1. PtSe in R3m, +3% biaxial strain in the (0001) plane: r2SCAN+SOC mean density of states in a window of roughly ±0.2 eV centred on EF 0.469 states/eV per atom, energy difference ΔE with respect to the unstrained lattice 18.34 meV per atom, average in-plane normal stress (+ tensile, − compressive) 4.786 GPa
2. SrCuIn₃ in No. 107: r2SCAN+SOC mean density of states in a window of roughly ±0.2 eV centred on EF 0.357 states/eV per atom
3. MgCd₂Bi₂ in No. 164: GGA-PBEsol mean density of states in a window of roughly ±0.2 eV centred on EF 0.289 states/eV per atom, modulus of rigidity (Hill average) 6.43 GPa, polycrystalline Young's modulus (Hill) 18.37 GPa, elastic constant C11 52.87 GPa, elastic constant C12 48.23 GPa, elastic constant C13 29.39 GPa
4. LaPt₃B in No. 99: r²SCAN mean density of states in a window of roughly ±0.2 eV centred on EF 0.125 states/eV per atom, unscreened plasma energy averaged over polarisation directions 3.590 eV, Drude ħω_p (ab-plane component) 3.587 eV, Drude plasma frequency for light polarized along c 3.595 eV, orientationally averaged ρλ figure of merit 33.36 10⁻¹⁶ Ω m², resistivity–mean free path product in the basal plane 33.92 10⁻¹⁶ Ω m²
5. LaAg₃Si₂ in No. 65, on the lattice of LaAg3Al2: SOGGA mean density of states in a window of roughly ±0.2 eV centred on EF 0.366 states/eV per atom
6. Ta2Cu in P21/m: rev-vdW-DF2 mean density of states in a window of roughly ±0.2 eV centred on EF 0.946 states/eV per atom
7. VSnS₃Se in No. 6: r2SCAN+D3(BJ)+SOC mean density of states in a window of roughly ±0.2 eV centred on EF 0.360 states/eV per atom, maximum local spin moment 1.267 Bohr magnetons, maximum absolute site-resolved orbital moment m_orb 0.022 Bohr magnetons
8. ScCu₄In in No. 216, +0.8% uniaxial strain along [001]: BLYP mean density of states in a window of roughly ±0.2 eV centred on EF 0.147 states/eV per atom, energy difference ΔE with respect to the unstrained lattice 0.280 meV per atom, tension-positive uniaxial stress 0.744 GPa
9. PdPtGe in P63mc: vdW-DF3-opt1 mean density of states in a window of roughly ±0.2 eV centred on EF 0.339 states/eV per atom
10. HfIr3 in Pm-3m: r2SCAN+SOC mean density of states in a window of roughly ±0.2 eV centred on EF 0.664 states/eV per atom
11. FeCo₄Ni in No. 156: HSE mean density of states in a window of roughly ±0.2 eV centred on EF 0.437 states/eV per atom, spin polarization near the Fermi level -50.01 %, maximum local spin moment 3.114 Bohr magnetons
12. InAl3N3As in Pm: LDA mean density of states in a window of roughly ±0.2 eV centred on EF 0.074 states/eV per atom
13. Pt₃Ni₂In in No. 123: vdW-DF-C09 mean density of states in a window of roughly ±0.2 eV centred on EF 1.197 states/eV per atom, spin polarization near the Fermi level -28.60 %, maximum local spin moment 0.460 Bohr magnetons
14. Ta₂CrTiMn₂ in No. 12: BLYP mean density of states in a window of roughly ±0.2 eV centred on EF 0.986 states/eV per atom, spin polarization near the Fermi level 26.99 %, maximum local spin moment 1.003 Bohr magnetons
15. Sc₃YO in No. 221, at 0.5 GPa: r²SCAN mean density of states in a window of roughly ±0.2 eV centred on EF 1.614 states/eV per atom
16. B19 TiAu martensite, +1.5% biaxial strain in the (001) plane: AM05 mean density of states in a window of roughly ±0.2 eV centred on EF 1.158 states/eV per atom, avg. Fermi velocity vF 2.782 10⁵ m/s, spin polarization near the Fermi level 11.39 %, maximum local spin moment 0.397 Bohr magnetons, energy difference ΔE with respect to the unstrained lattice 5.858 meV per atom, average in-plane normal stress (+ tensile, − compressive) 3.461 GPa; vs expt.: unstrained TiAu (orthorhombic Pmma): ordered moment = 0.15 μB (for Ti, neutron diffraction)
17. Hf₂TaCu in No. 123: HSE mean density of states in a window of roughly ±0.2 eV centred on EF 0.718 states/eV per atom, avg. Fermi velocity vF 3.973 10⁵ m/s
18. BaZn₂Al₂ in No. 123: rSCAN mean density of states in a window of roughly ±0.2 eV centred on EF 0.361 states/eV per atom
19. Y₂ZrScP₂ in No. 71, +1.6% biaxial strain in the (001) plane: OFR2 mean density of states in a window of roughly ±0.2 eV centred on EF 1.137 states/eV per atom, energy difference ΔE with respect to the unstrained lattice 5.321 meV per atom, average in-plane normal stress (+ tensile, − compressive) 2.604 GPa
20. FeRhCoSi in No. 216, -1% uniaxial strain along [001]: GGA-PBEsol mean density of states in a window of roughly ±0.2 eV centred on EF 1.377 states/eV per atom, avg. Fermi velocity vF 2.016 10⁵ m/s, spin polarization near the Fermi level -70.41 %, maximum local spin moment 2.838 Bohr magnetons, energy difference ΔE with respect to the unstrained lattice -0.306 meV per atom, tension-positive uniaxial stress 0.404 GPa
21. Zr₃NbN₂ in No. 38: TPSS mean density of states in a window of roughly ±0.2 eV centred on EF 0.430 states/eV per atom
22. NbW4Mo in C2/m, at 6 GPa: HSE mean density of states in a window of roughly ±0.2 eV centred on EF 0.299 states/eV per atom
23. B2 RuAl in Pm-3m, +0.75% biaxial strain in the (110) plane: HSE mean density of states in a window of roughly ±0.2 eV centred on EF 0.630 states/eV per atom, avg. Fermi velocity vF 6.706 10⁵ m/s, energy difference ΔE with respect to the unstrained lattice 1.978 meV per atom, average in-plane normal stress (+ tensile, − compressive) 3.125 GPa
24. Au₅Al in No. 123: r²SCAN mean density of states in a window of roughly ±0.2 eV centred on EF 0.262 states/eV per atom, unscreened plasma energy averaged over polarisation directions 7.151 eV, Drude ħω_p (ab-plane component) 7.516 eV, orientationally averaged ρλ figure of merit 11.19 10⁻¹⁶ Ω m², resistivity–mean free path product in the basal plane 10.29 10⁻¹⁶ Ω m², ρ × λ parallel to the c axis 13.54 10⁻¹⁶ Ω m²